Simulation summary

We ran SCAN+rVV10 on the neutral Vac_W defect (site 3 of 3) in N₆VW₅ (space group P6̄m2, #187) (48-atom supercell) and found that its density of states within about 0.4 eV of the Fermi level is 0.381 states/eV per atom. Experiment gives undoped CuO2Y (phase not stated) an optical gap of 3.5 eV. We ran SCAN on the Ta_Y defect in delafossite CuO₂Y (space group R3̄m, #166) (1 in every 7 substituted) (remark: doubtful: the moment doesn't fit the electron count, so bands are partly filled on this k-mesh) and found that its computed widest gap near the Fermi level is 2.022 eV and its computed gap between filled and empty levels is 0.000 eV. When Cd2SSe (space group I-42d) is calculated with HSE06, the lattice constant a is 6.014 Å, the lattice constant c is 12.04 Å, the density is 5.124 g/cm³, the mean distance to the nearest neighbour is 2.581 Å and the mean distance from Se to its 4 nearest neighbours is 2.655 Å. We ran SevenNet-l3i5 (machine-learned potential) on AlBa₄GaO₂Sr₂ (space group I4/mmm, #139) and found that its bulk modulus is 29 GPa. When the neutral V_Pt defect (site 2 of 4) in Pt₄SbSrZn (space group P1̄, #2) (42-atom supercell) is calculated with r2SCAN, the mean outward shift of the defect site's first shell of neighbours is -0.100 Å and the largest shift of a host atom is 0.502 Å. When the neutral Cuᵢ defect in ordered CdS₀.₅Te₀.₅ (space group R3m, #160) (48-atom simulation cell, with respect to the elemental phases) is calculated with r²SCAN+D3(BJ), the formation energy is 1.82 eV. We ran BEEF-vdW on a free-standing 2D crystal of Ge₂PtS₂Te₂ (space group C2/m, #12) (layer count 3) and found that its electron affinity is 5.35 eV. When the (010) facet of ordered AgCl₀.₅Br₀.₅ (space group Fmm2, #42) (5.9 Å slab) is calculated with MGGAC, the electron affinity is 3.66 eV. We ran PBEsol on CoCuInSb (space group Pmn2₁, #31) and found that its transverse speed of sound in a polycrystal is 2.294 km/s and its elastic Debye temperature is 301.6 K. When the (101̄0) facet of BiCsSn (space group P6₃mc, #186) (11.9 Å slab) is calculated with PBEsol, the computed band gap is 0.00 eV. When the (101̄0) facet of CrRh₅ (space group P6̄2m, #189) (16.0 Å slab) is calculated with r2SCAN, the work function is 4.46 eV. We ran HLE17 on the Sb_Ti defect in LiNbO3-type magnesium titanate (1 in every 8 substituted) and found that its net spin moment of the cell is 1 μB and its largest spin moment on one atom is 0.207 μB. When Ba2HfS2Se2 (space group I4/mmm) is calculated with PBEsol, the bulk modulus is 59 GPa. We ran MS1 on the Sr_K defect (14-fold site) in IK₅O₂Pd (space group P4/mmm, #123) (1 in every 20 substituted) and found that its computed widest gap near the Fermi level is 0.836 eV and its computed gap between filled and empty levels is 0.000 eV. We ran HSE06 on the (100) facet of GdGeSc (space group I4/mmm, #139) (6.3 Å slab) and found that its computed band gap is 0.00 eV. Experiment gives undoped YTaO4 (C2/c) a band gap of 5.0 eV (transmittance). When the Fe_Ta defect in fergusonite yttrium tantalate (space group C2/c, #15) (1 in every 4 substituted) is calculated with r2SCAN, the computed widest gap near the Fermi level is 1.527 eV and the computed gap between filled and empty levels is 1.527 eV. We ran HSE06 on the (110) facet of Cl₃FrTl (space group Fm3̄m, #225) (11.7 Å slab) and found that its ionization potential is 6.65 eV. We ran r2SCAN on the Bi_Cd defect in CdS₄Yb₂ (space group I4₁/amd, #141) (1 in every 4 substituted) (remark: doubtful) and found that its density of states within about 0.4 eV of the Fermi level is 3.327 states/eV per atom. We ran HSEsol on a free-standing 2D crystal of GeS₄Se₄Sn₃ (space group Pm, #6) (layer count 2) and found that its computed smallest direct gap is 1.234 eV. We ran HSE06 on YCuBC (space group P4/nmm) and found that its computed band gap is 0.00 eV. We ran PBEsol+DMFT on Cl₆FeK₃Na (space group R3̄c, #167) and found that its largest lasting moment of a d shell in the paramagnet is 3.875 μB and its largest instantaneous moment of a d shell is 3.892 μB. We ran HSE06 on the (110) facet of BNbO₄ (space group F4̄3m, #216) (5.4 Å slab) and found that its computed band gap is 1.50 eV. We ran mTASK on a free-standing 2D crystal of Al₂Mg₂Se₅ (space group P3̄m1, #164) (layer count 2) and found that its electron affinity is 1.89 eV. We ran HSE06 on the (010) surface of V2Se3 (space group P21/m) (11.4 Å film) (remark: doubtful: it includes the strain energy of another functional's geometry) and found that its surface energy is 0.62 J/m2.